Computed values

crystal  symmetry  case  lab value  method  remark  result
Hf$_{2}$S$_{3}$Se  No. 8  two-dimensional crystal, 3 monolayers  -  r2SCAN+D3(BJ)  -  computed band gap 1.2 eV
Ag2Ga2Se3S  C2  -  -  revTPSS  -  computed band gap 0.7 eV
LaCrGe3  P63/mmc  -  -  optB88-vdW  doubtful: it includes the strain energy of another functional's geometry  energy of formation -0.4 eV/atom
Ba$_{2}$ZrSnO$_{6}$  No. 225  point defect Sn$_\text{Zr}^{×}$, 40-site supercell  undoped BaZr0.5Sn0.5O3 (alloy, Pm-3m): band gap 4.2 eV (UV-vis diffuse reflectance at room temperature)  r2SCAN meta-GGA  -  computed widest gap near the Fermi level 3.571 eV; computed gap between filled and empty levels 3.571 eV
Mo$_{2}$SSe$_{2}$Te  No. 156  -  -  optB86b-vdW  -  computed widest gap near the Fermi level 0.355 eV; computed gap between filled and empty levels 0.355 eV
Ti2TaPd3Si2Ge  Pm  -  -  GGA-PBEsol  -  density of states within about 0.4 eV of the Fermi level 0.580 states/eV per atom; energy of mixing from Ti2TaPd3Ge3 and Ti2TaPd3Si3 in the Amm2 structure -3.978 meV/atom
manganese monoxide  No. 166  point defect O$_\text{i}^{×}$, 28-site supercell  -  PBEsol+U  -  net spin moment of the cell 2 μB; largest spin moment on one atom 4.522 μB
SnSiO$_{4}$  No. 113  (100)-oriented surface, 9.1 Å thick  -  HSE06@PBE  -  computed smallest direct gap 3.585 eV
VCrCl$_{6}$  No. 146  two-dimensional crystal, 2 monolayers  -  rev-vdW-DF2  -  net moment 0.6 μB/atom
stannic oxide  No. 164  two-dimensional crystal, 3 monolayers  SnO2 (P42/mnm): ionisation energy 8.6 eV  PBE+D3(BJ)  -  ionization energy 8.2 eV
Nb$_{3}$VN$_{4}$  No. 187  point defect C$_\text{N}$ (next to 6 Nb), 6.25% C doping  -  r2SCAN meta-GGA  -  density of states within about 0.4 eV of the Fermi level 0.289 states/eV per atom
WMoS$_{2}$Se$_{2}$  No. 187  point defect V$_\text{W}^{×}$, 24-site supercell  -  HSEsol  doubtful  net spin moment of the cell 0.000 μB